DFT (PBEsol) predicts that LiMgP(10-10) surface (P-62m) (slab thickness = 11.3 Å) has a calculated smallest direct gap of 0.813 eV. DFT (r2SCAN) gives the (11-20) surface of SiGe (P3m1) (6.0 Å film, hydrogen-capped) a calculated smallest direct gap of 1.754 eV. rSCAN predicts that the (11-20) surface of PbSiC2 (P3m1) (6.8 Å film) has a calculated smallest direct gap of 0.407 eV. DFT (PBE) predicts that Cd<sub>3</sub>Se<sub>2</sub>Te (P3m1) (remark: doubtful: the gap is so narrow that the bands may be crossed or inverted) has a calculated smallest direct gap of 0.089 eV. PBE0@PBE gives tantalum(V) oxide(010) surface (Cmmm) (slab thickness = 6.6 Å) a calculated smallest direct gap of 5.387 eV. When bulk Ta2O5 (Amm2) is measured, the band gap is 4.0 eV (powder, diffuse reflectance). HSEsol gives wurtzite cadmium(II) oxide a calculated smallest direct gap of 1.006 eV. In the lab, CdO (Fm-3m) shows a smallest direct gap of 2.28 eV (100 K, thermoreflectance). HSE06@PBE gives a two-dimensional crystal of Hf<sub>2</sub>S<sub>2</sub>Se<sub>4</sub>Zr (Cm) (1L) a calculated smallest direct gap of 1.621 eV. hybrid DFT (HSE06) gives the (010) surface of Ag2ZnSnO4 (C2/m) (8.0 Å film) (remark: doubtful: the step to a band edge, which was taken from another method's bands, may not hold here) a calculated smallest direct gap of 1.039 eV. r²SCAN+D3(BJ) predicts that a sheet of In5GaSe4S2 (Cm) (2 layers) has a calculated smallest direct gap of 1.579 eV. hybrid DFT (HSE06) predicts that layered perovskite KLaO<sub>4</sub>Ti(100) surface (slab thickness = 7.6 Å) has a calculated smallest direct gap of 4.427 eV. In experiments on bulk KLaO4Ti (P4/nmm), the band gap is 4.09 eV (powder). hybrid DFT (HSE06) predicts that ε-iron monosilicide (P2<sub>1</sub>3) has a calculated smallest direct gap of 1.525 eV. In experiments on it, the smallest direct gap is 0.07 eV (cubic FeSi (B20), single crystal, 7 K, spectroscopic ellipsometry). GLLB-SC predicts that AlAs<sub>2</sub>Ga<sub>2</sub>P (Imm2) has a calculated smallest direct gap of 1.914 eV. HSEsol predicts that InN<sub>4</sub>Sc<sub>2</sub>Y (I4/mmm) has a calculated smallest direct gap of 1.707 eV. hybrid DFT (HSE06) gives a two-dimensional crystal of GST-124 (R3m) (1L) a calculated smallest direct gap of 0.746 eV. HSE06@PBE gives HfO<sub>4</sub>Sn(110) surface (I4<sub>1</sub>md) (slab thickness = 4.8 Å) a calculated smallest direct gap of 4.052 eV. DFT (LDA) predicts that corundum-type indium sesquioxide(0001) surface (slab thickness = 7.3 Å) has a calculated smallest direct gap of 1.747 eV. Experiment gives bulk In2O3 (Ia-3) a band gap of 2.6 eV. hybrid DFT (HSE06) gives a two-dimensional crystal of GeSb<sub>2</sub>Se<sub>2</sub>Te<sub>2</sub> (R3m) (1L) a calculated smallest direct gap of 0.498 eV. DFT (PBEsol) gives the (11-20) surface of Al4PAs2Sb (R3m) (6.1 Å film) (remark: doubtful: the gap is so narrow that the bands may be crossed or inverted) a calculated smallest direct gap of 0.022 eV. HSE06@PBE predicts that the (11-20) surface of MgHgS2 (R3m) (8.1 Å film) has a calculated smallest direct gap of 2.715 eV. DFT (r2SCAN) predicts that MgSSeZn(11-20) surface (R3m) (slab thickness = 10.0 Å) has a calculated smallest direct gap of 2.883 eV. HSE06@PBE gives As2O3 (Fdd2) a calculated smallest direct gap of 4.584 eV. In the lab, As2O3 (monoclinic, P21/c) shows a band gap of 4.0 eV. DFT (PBEsol) gives the (0001) surface of Sc2O3 (P-3m1) (11.1 Å film) a calculated smallest direct gap of 3.967 eV. In the lab, bulk Sc2O3 (Ia-3) shows an optical gap of 5.65 eV (polycrystal, Tauc analysis of the UV absorption edge). DFT (PBE) predicts that rock salt magnesia(110) surface (slab thickness = 7.5 Å) has a calculated smallest direct gap of 1.856 eV. In the lab, bulk MgO (magnesia, Fm-3m) shows a band gap of 7.8 eV. DFT (LDA) predicts that chalcopyrite copper gallium selenide(110) surface (slab thickness = 4.0 Å) has a calculated smallest direct gap of 2.029 eV. In experiments on bulk CuGaSe2 (I-42d), the band gap is 1.68 eV (bulk). DFT (PBEsol) predicts that the (110) surface of Li3Sb (Fm-3m) (6.9 Å film) has a calculated smallest direct gap of 0.620 eV. Experiment gives Li3Sb (Fm-3m) a smallest direct gap of 3.1 eV (film, optical). vdW-DF-cx gives a two-dimensional crystal of SSeSn<sub>2</sub> (P2<sub>1</sub>/m) (2 layers thick) a calculated smallest direct gap of 1.068 eV. DFT (LDA) predicts that lanthanum yttriate(11-20) surface (P-3m1) (slab thickness = 5.6 Å) (remark: doubtful: the cell's symmetry or starting geometry may have kept it from a lower structure) has a calculated smallest direct gap of 2.462 eV. rev-vdW-DF2 predicts that hexagonal trilithium phosphide (P6<sub>3</sub>/mmc) has a calculated smallest direct gap of 2.141 eV. BLYP predicts that the (110) surface of NbN (I41md) (6.1 Å film) (remark: doubtful: the gap is so narrow that the bands may be crossed or inverted) has a calculated smallest direct gap of 0.295 eV. DFT (r2SCAN) predicts that GeO<sub>4</sub>Si (P2<sub>1</sub>/c) has a calculated smallest direct gap of 3.639 eV. vdW-DF-C09 predicts that C<sub>2</sub>K<sub>2</sub>Pt(11-20) surface (P-3m1) (slab thickness = 10.2 Å) has a calculated smallest direct gap of 0.729 eV. BLYP gives AlN<sub>2</sub>Sc(11-20) surface (R3m) (slab thickness = 9.8 Å) a calculated smallest direct gap of 1.939 eV.